Simulation summary

monoclinic Zr₅HfC₆ (space group C2/m, no. 12) by r²SCAN => E_form -1.0 eV atom⁻¹
orthorhombic MnRb₂F₈ (space group Pnma, no. 62) by r²SCAN+rVV10 => E_form -2.3 eV atom⁻¹
tetragonal Pt₆MnW (space group P4/mmm, no. 123) by r²SCAN => E_form -0.4 eV atom⁻¹
monoclinic sodium orthothioborate (Na₃BS₃) (space group C2/c, no. 15) by r²SCAN+rVV10 => E_form -1.1 eV atom⁻¹
cubic CoTi (space group Pm3̄m, no. 221) by PBEsol => E_form -0.4 eV atom⁻¹; vs experiment: formation enthalpy -82.6 kJ/mol, or -0.428 eV/atom (298 K, direct synthesis calorimetry)
rhombohedral AlGeSe (space group R3̄m, no. 166) by r²SCAN+rVV10 => E_form -0.6 eV atom⁻¹
orthorhombic Ga₃Sc₅ (space group Pbam, no. 55), nonmagnetic calculation by r²SCAN+rVV10 => E_form -0.6 eV atom⁻¹; vs experiment: Ga3Sc5 (P63/mcm): formation enthalpy -475.2 kJ/mol, or -0.6156 eV/atom (powder, 298 K, direct synthesis calorimetry)
cubic Co₄ThPr (space group F4̄3m, no. 216), nonmagnetic calculation by r²SCAN => E_form 0.1 eV atom⁻¹
La12Sn5S28 (space group P1) by r²SCAN+rVV10 => E_form -1.9 eV atom⁻¹
monoclinic MgLi₂ (space group C2/m, no. 12) by r²SCAN+rVV10 => E_form 0.0 eV atom⁻¹
Mo2AlC MAX phase (space group P63/mmc) by r²SCAN => E_form -0.2 eV atom⁻¹
Pd4AuIn (space group C2/m) by r²SCAN+rVV10 => E_form -0.4 eV atom⁻¹
tetragonal Zn₄SeS₃ (space group I4̄2m, no. 121) by r²SCAN+rVV10 => E_form -0.9 eV atom⁻¹
rhombohedral La₄Te₃S (space group R3̄m, no. 166) by r²SCAN => E_form -2.0 eV atom⁻¹
tetragonal LaSbTe (space group P4/nmm, no. 129) by r²SCAN+rVV10 => E_form -1.5 eV atom⁻¹
rhombohedral Te₄O₉ (space group R3̄, no. 148) by r²SCAN+rVV10 => E_form -1.1 eV atom⁻¹
orthorhombic Al₄FePu (space group Pmma, no. 51) by r²SCAN => E_form -0.4 eV atom⁻¹
tetragonal TlNaTe (space group P4/nmm, no. 129) by r²SCAN+rVV10 => E_form -0.7 eV atom⁻¹
orthorhombic C₂O₃F₂ (space group P2₁2₁2₁, no. 19) by r²SCAN+rVV10 => E_form -1.4 eV atom⁻¹
monoclinic sodium iron double tungstate (NaFeW₂O₈) (space group P2/c, no. 13) by r²SCAN+U => E_form -2.1 eV atom⁻¹
tetragonal GaY₅Se₄ (space group I4/m, no. 87) by r²SCAN => E_form -1.8 eV atom⁻¹
V15MoC8 (space group Cm) by r²SCAN => E_form -0.5 eV atom⁻¹
Pb31VSe32 (space group I4/mmm) by r²SCAN+rVV10 => E_form -0.7 eV atom⁻¹
DyPdZn (space group P-62m) by r²SCAN => E_form -0.8 eV atom⁻¹
monoclinic Zr₈C₃N₄ (space group C2/m, no. 12) by r²SCAN => E_form -1.5 eV atom⁻¹
monoclinic GaCa₂GeN (space group P2₁/m, no. 11) by r²SCAN+rVV10 => E_form -0.9 eV atom⁻¹
GaAlO3 (space group Pna21) by r²SCAN => E_form -2.7 eV atom⁻¹
triclinic TiGe₁₅Te₈Se₈ (space group P1, no. 1) by r²SCAN => E_form -0.1 eV atom⁻¹
monoclinic NbHf₅C₆ (space group C2/m, no. 12) by r²SCAN => E_form -1.0 eV atom⁻¹
tetragonal pentaniobium trisilicide (Nb₅Si₃) (space group I4/mcm, no. 140) by PBEsol => E_form -0.7 eV atom⁻¹; vs experiment: formation enthalpy -486 kJ/mol (298 K)
wurtzite zinc(II) selenide by r²SCAN+rVV10 => E_form -0.8 eV atom⁻¹; vs experiment: ZnSe (F-43m): formation enthalpy -163 kJ/mol (298 K)
monoclinic SnIn₂I₈ (space group C2/m, no. 12) by r²SCAN+rVV10 => E_form -0.6 eV atom⁻¹